Compound	Space group	System	Theory	Result	experiment
ordered Mg<sub>0.4</sub>Zn<sub>0.6</sub>O	Imm2	(010) biaxial strain, ε = -0.5%	DFT (PBEsol)	CBM effective mass 0.24 m_e	-
La2S3	Pnma	-	DFT (PBE)	cell volume per atom 25 A^3/atom	volume 25.78 Å³/atom (diffraction)